- aluminum oxychloride (Pmmn): vdW-DF2 enthalpy of formation -2.66 eV/atom [measured: formation enthalpy -2.746 eV/atom (powder, 298 K, solution calorimetry)]
- β-selenium tetrachloride: r2SCAN+rVV10 cohesive energy 2.11 eV/atom
- zinc-blende ZnS: PET-OMAD, harmonic, on a structure that the potential relaxed and DFT didn't (remark: without LO-TO splitting) highest-frequency Γ mode without LO–TO splitting 278 1/cm [measured: highest zone-centre phonon 276.9 cm⁻¹ (inelastic neutron scattering at room temperature)]
- zinc gallate spinel: HSEsol a-axis lattice constant 8.263 Å [measured: a = 8.334 Å (cubic normal spinel)]
- NaAsSe2 (Pbca): PBE0 calculated energy gap 2.49 eV [measured: NaAsSe2 (gamma, monoclinic Pc): band gap 1.87 eV (powder, 300 K, diffuse reflectance)]
- zircon-type erbium orthovanadate: vdW-DF3-opt2 cell volume per atom 13.0 Å^3/atom [measured: volume 13.17 Å³/atom (diffraction)]
- 2H-SnS2 (P-3m1): r2SCAN+rVV10 enthalpy of formation -0.52 eV/atom [measured: formation enthalpy -40 kcal/mol, or -0.578 eV/atom (berndtite)]
- bismite (bismuth oxide): PBE enthalpy of formation -1.19 eV/atom [measured: formation enthalpy -574 kJ/mol (monoclinic, 298 K)]
- half-Heusler HfCoSb: AM05 enthalpy of formation -0.74 eV/atom
- indium(I) bromide (Cmcm): vdW-DF3-opt2 cell volume per atom 31.7 Å^3/atom [measured: volume 32.67 Å³/atom (diffraction)]
- cubic rubidium calcium fluoride: r2SCAN elastic stiffness coefficient c33 121 GPa, elastic stiffness coefficient c44 20.9 GPa, elastic stiffness coefficient c66 20.9 GPa
- YMnO3 (P63cm): optB86b-vdW magnetic moment per atom 0.27 μ_B/atom [measured: YMnO3 (hexagonal, P63cm): saturation moment per atom 0.04 μB (in a saturating field, average per Mn over oxygen-deficient strained film on Al2O3 with coexisting ferromagnetic and antiferromagnetic regions, SQUID magnetometry)]